DFT results

When a neutral Zn vacancy in Mg2HgZnTe4 (P3m1) (32-atom cell) is calculated with r²SCAN (remark: doubtful: the moment doesn't fit the electron count, so bands are partly filled on this k-mesh), the net spin magnetization integrated over the cell is 1.79 μ_B and the maximum site-projected spin moment is 0.296 μ_B.

We ran HSE on the (110) face of MgSc3Pd2 (P4/mmm) (4.7 Å thin film) and found that its electronic density of states near the Fermi level (within about 0.2 eV) is 0.650 states/eV per atom.

When the (100) face of CaAuZn3 (I4mm) (8.1 Å thin film) is calculated with HSE03, the electronic density of states near the Fermi level (within about 0.2 eV) is 0.389 states/eV per atom.

When a neutral B vacancy (V_{B}) in ScCuB (Cmcm) (supercell of 30 atoms) is calculated with MS-B86bl, the electronic density of states near the Fermi level (within about 0.4 eV) is 0.389 states/eV per atom.

We ran r²SCAN on the (100) face of CaRh2Al2 (P4/mbm) (3.7 Å thin film) and found that its mean nearest-neighbour distance is 2.490 Å, its separation of the film's two opposite outermost atomic planes is 2.116 Å and its minimum atomic pair distance r_min is 2.461 Å.

When neutral In on the Ga site (In_{Ga}) in Hf2Pd2Cu2InGa (P-4m2) (pure-element reservoirs, 32-atom supercell) is calculated with GGA-PBEsol, the E_form is 0.2 eV.

When Ti2ZnN (Cmcm) is calculated with rVV10, the electronic density of states near the Fermi level (within about 0.2 eV) is 0.592 states/eV per atom.

We ran PET-OMat-S (machine-learned potential) on AuSnSb (P213) (remark: without LO-TO splitting) and found that its top zone-centre optical mode is 147 cm^-1.

When Cs2RbAsF6 (Fm-3m) is calculated with r2SCAN-L, the computed E_gap is 4.6 eV.

We ran rev-vdW-DF2 on neutral La on the Pd site (La_{Pd}) (site 1 of 3) in La2PtPd5 (Pbam) (supercell of 32 atoms) and found that its electronic density of states near the Fermi level (within about 0.4 eV) is 0.273 states/eV per atom.

We ran HSE on Ga substituting for In (Ga_{In}) in chalcopyrite copper indium sulfide (Ga doping level: 25%) and found that its computed maximum gap around the Fermi energy is 1.472 eV and its computed electronic gap between occupied and empty levels is 1.472 eV. Experimentally, undoped CuInS2 (chalcopyrite, I-42d) has a band gap of 1.55 eV.

When a (001) surface slab of HfGe (ca. 10 Å thick, outermost germanium exchanged for lead) is calculated with r²SCAN, the electronic density of states near the Fermi level (within about 0.2 eV) is 0.552 states/eV per atom.

When P substituting for Mo (P_{Mo}) (4-fold site) in beta′-molybdenum trioxide (1/8 substitution) is calculated with DD-r2SCANH (remark: doubtful), the computed maximum gap around the Fermi energy is 2.474 eV. When undoped MoO3 (orthorhombic, Pnma) is measured, the band gap is 3.03 eV (powder, UV-vis diffuse reflectance).

When neutral interstitial Cu (Cu_{i}) in YCu3P2 (P-1) (pure-element reservoirs, 24-atom supercell) is calculated with PET-OMat-S (machine-learned potential), the E_form is 1.9 eV.

When the (010) face of WIrCo2 (Cmcm) (8.9 Å thin film) is calculated with r2SCAN+rVV10, the magnetic moment per atom is 0.6 μB/atom.

We ran r2SCAN+SOC on the (010) face of Ta11W (Cmmm) (6.9 Å thin film) (remark: doubtful: it includes the strain energy of another functional's geometry) and found that its surface energy is 2.6 J m-2.

We ran GGA-PBEsol on CsRb3RhO4 (Cm) (remark: doubtful) and found that its CBM effective mass is 6.12 m₀.

We ran r2SCAN+SOC on the (001) face of Pt6Cu5Sb (Immm) (11.9 Å thin film) (remark: doubtful: it includes the strain energy of another functional's geometry) and found that its surface energy is 2.1 J m-2.

We ran AM05 on Cr substituting for Ag (Cr_{Ag}) in α-silver aluminate (Cr doping level: 14.3%) (remark: doubtful) and found that its computed maximum gap around the Fermi energy is 0.528 eV. As measured, undoped AgAlO2 (3-layer polytype, R-3m) has a band gap of 3.2 eV (powder, diffuse reflectance).

We ran HSE on Pb substituting for Ti (Pb_{Ti}) in Ti6Al2O (Fm-3m) (1/24 substitution) (remark: doubtful: it includes the strain energy of another functional's geometry) and found that its substitutional energy is 3.1 eV.

When a neutral Nb vacancy (V_{Nb}) in Dion–Jacobson layered perovskite CsBiNb2O7 (pure-element reservoirs, 44-atom supercell) is calculated with HSE (remark: doubtful: the cell isn't fully relaxed), the E_form is 12.9 eV.

We ran r²SCAN on the (100) face of Mg4PtCu (I422) (6.4 Å thin film) (remark: doubtful) and found that its electronic density of states near the Fermi level (within about 0.2 eV) is 0.377 states/eV per atom.

We ran r²SCAN on Ti2Ta3NbMo10 (Pmmm) and found that its average distance between Nb and its 8 nearest neighbours is 2.757 Å.

We ran r²SCAN on the (110) face of BaLa2Zn3 (P4/mmm) (8.0 Å thin film) and found that its mean nearest-neighbour distance is 3.173 Å, its separation of the film's two opposite outermost atomic planes is 6.143 Å and its minimum atomic pair distance r_min is 3.058 Å.

When Cs2GeP2 (Ibam) is calculated with PBEsol+D3(BJ), the computed maximum gap around the Fermi energy is 1.080 eV and the computed electronic gap between occupied and empty levels is 1.080 eV.

When HfPdAgIn (F-43m) is calculated with GGA-PBEsol, the electronic density of states near the Fermi level (within about 0.2 eV) is 0.383 states/eV per atom, the average vF is 5.446 10⁵ m/s, the G_Hill is 31.42 GPa, the E_VRH is 87.90 GPa, the C11 is 153.7 GPa and the C12 is 140.2 GPa.

When ZrTiAg (P4/nmm) is calculated with HSE (remark: doubtful: it includes the strain energy of another functional's geometry), the formation enthalpy is 0.0 eV/atom.

When Te substituting for Sb (Te_{Sb}) in Ga4SnSb2Se (I-42m) (1/8 substitution) is calculated with GGA-PBEsol, the computed electronic gap between occupied and empty levels is 0.000 eV.

We ran SCAN+rVV10 on the (100) face of TiCoPtGa (I-4m2) (9.6 Å thin film) (remark: doubtful: it includes the strain energy of another functional's geometry) and found that its surface energy is 2.7 J m-2.

When a neutral P vacancy (site 1 of 6) in GaAl4B3P8 (Cm) (32-atom cell, from the pure elements) is calculated with MS2 (remark: doubtful: it includes the strain energy of another functional's geometry), the E_form is 2.4 eV.

When the (110) face of Ti5Mn4Co (P4/mmm) (8.3 Å thin film) is calculated with GGA-PBEsol, the WF is 4.6 eV.

When Be substituting for Si (site 2 of 3) in open-framework Si (Si24) (Cmcm) (2.78% Be) is calculated with r²SCAN, the lattice parameter a is 3.766 Å, the b is 10.73 Å, the c is 12.74 Å, the average distance from the dopant site to its 4 nearest neighbors is 2.281 Å and the change in average atomic volume is -1.167 %.